compound  space group  method  volume [Å³ per atom]  expt.
ordered SnS₀.₇₅Se₁.₂₅  Pm, monoclinic  PET-OMAD-S+D3(BJ) (machine-learned potential)  22.6  -
Zr₃SSe₅  Cm, monoclinic  r2SCAN+D3(BJ)  25.1  -
ZrCaO₃  Imma, orthorhombic  SevenNet-l3i5 (machine-learned potential)  13.5  ZrCaO3 (Pm-3m): volume 12.99 Å³/atom (diffraction)
SnPb3SSe2Te  Pmmm  LDA  27.2  -
Mo  -  r2SCAN  15.6  volume 15.58 Å³/atom (diffraction)
ordered Ga₀.₈In₀.₂As  I4̄, tetragonal  PBEsol  23.9  -
GaB2As3  Imm2  PET-MAD-S 1.6+D3(BJ) (machine-learned potential)  16.0  -
AuCuSnBi  P3m1  PBE  23.0  -
GaInPSb  P3m1, trigonal  PBEsol  27.0  -
NbTaNa₂O₆  Fm3̄m, cubic  SevenNet-l3i5+D3(BJ) (machine-learned potential)  12.6  -
alpha′-Ga₂S₃  Cc, monoclinic  PBE  23.0  volume 21.34 Å³/atom (294 K, diffraction)
YNi2B2C  I4/mmm  PBE  10.9  -
ordered Sn₀.₆₂₅Si₀.₃₇₅  P4̄3m, cubic  optB88-vdW  30.1  -
InBPAs  P3m1, trigonal  PET-OMat-S (machine-learned potential)  19.8  -
Ga₂InAs₃  Cmc2₁, orthorhombic  PET-OMat-S (machine-learned potential)  25.7  -
CsRbLa2Si8  C2  PBEsol  23.5  -